Computed values

DD-RSH-CAM run on InGa2Al3As6 [P3m1], using the InGa2Al3P6 cell parameters finished: computed bandgap = 1.61 eV
PET-OMat-S+D3(BJ) (machine-learned potential) run on rock-salt GaN, (111) biaxial strain, ε = -3% finished: atomic volume = 9.1 A^3/atom [measured: unstrained GaN (P63mc): volume = 11.52 Å³/atom (diffraction)]
HSE12 run on PdAuIn2 [P-3m1] finished: computed bandgap = 0.00 eV
DFT-r2SCAN run on CuNi3In4 [Im-3m] finished: lowest optical-branch frequency at the BZ center (negative for an imaginary mode) = 30.20 cm^-1
DFT-HSE06 run on SrPtSe6 [P-1] finished: computed direct gap Eg,dir = 1.459 eV
DFT-r2SCAN run on V5Pd [P4/mmm] (remark: without LO-TO splitting) finished: maximum zone-center phonon frequency (no LO-TO splitting) = 301 cm^-1
DFT-r2SCAN run on SrMgS2O8 [P-3m1] (remark: doubtful) finished: directional harmonic mean hole mass ⟨1/mh*⟩⁻¹ = 2.375 mₑ
HISS run on NaRhSe2 [R-3m] (remark: without LO-TO splitting) finished: maximum zone-center phonon frequency (no LO-TO splitting) = 262 cm^-1